Computed values

We ran r²SCAN0 on double perovskite strontium aluminum niobate and found that its cell volume per atom is 11.6 A^3/atom.
When Heusler Rh2MnGe (Fm-3m) is calculated with revPBE+D3, the cell volume per atom is 13.3 A^3/atom.
When monoclinic WAl$_4$ (Cm, monoclinic) is calculated with PET-MAD (a learned potential that was trained on r²SCAN), at its own relaxed structure and not DFT's, the cell volume per atom is 15.9 A^3/atom.
When cubic Be$_3$Mn$_4$Si$_3$O$_{12}$S (P$\bar{4}$3n, cubic) is calculated with MS2, the cell volume per atom is 12.2 A^3/atom. Experiment gives Be3Mn4Si3O12S (P-43n) a volume of 12.14 Å³/atom (diffraction).
We ran PBEsol on Be$_3$Al$_2$Si$_6$O$_{18}$ beryl and found that its cell volume per atom is 11.8 A^3/atom. In the lab, Be3Al2Si6O18 (P6/mcc) shows a volume of 11.63 Å³/atom (diffraction).
When tetragonal cerium dicarbide is calculated with PBE, the cell volume per atom is 15.0 A^3/atom. In the lab, it shows a volume of 16.21 Å³/atom (diffraction).
We ran revPBE on diamond cubic silicon (Fd$\bar{3}$m, cubic) and found that its cell volume per atom is 20.7 A^3/atom. As measured, it has a volume of 20.02 Å³/atom (diffraction).
When cubic scandium oxide (Ia$\bar{3}$, cubic) is calculated with RPBE, the cell volume per atom is 12.4 A^3/atom. As measured, it has a volume of 11.80 Å³/atom (diffraction).
We ran r²SCAN+rVV10 on defect chalcopyrite mercury indium selenide and found that its cell volume per atom is 28.6 A^3/atom. Experiment gives HgIn2Se4 (I-4) a volume of 28.00 Å³/atom (diffraction).
When RbOs2O6 (Fd-3m) is calculated with B3LYP, the cell volume per atom is 14.7 A^3/atom. As measured, it has a volume of 14.37 Å³/atom (300 K, diffraction).
We ran SCAN on InSb2Se4Br (C2/m) and found that its cell volume per atom is 28.2 A^3/atom. Measurements on it find a volume of 27.35 Å³/atom (293 K, diffraction).
We ran PBEsol on orthorhombic Ni$_3$B (trinickel boride) (Pnma, orthorhombic) and found that its cell volume per atom is 9.1 A^3/atom. When it is measured, the volume is 9.48 Å³/atom (293 K, diffraction).
When monoclinic LiYbW$_2$O$_8$ (P2/c, monoclinic) is calculated with HSEsol, the cell volume per atom is 11.7 A^3/atom. Experiment gives it a volume of 11.82 Å³/atom (diffraction).
When 312 MAX phase Ti$_3$GeC$_2$ is calculated with optB86b-vdW, the cell volume per atom is 12.2 A^3/atom.
We ran LAK on L12 FeNi3 (Pm-3m) and found that its cell volume per atom is 11.6 A^3/atom. In experiments on it, the volume is 11.14 Å³/atom (diffraction).
We ran AM05 on mullite-type PbAlO(BO$_3$) and found that its cell volume per atom is 11.8 A^3/atom. Measurements on it find a volume of 11.33 Å³/atom (diffraction).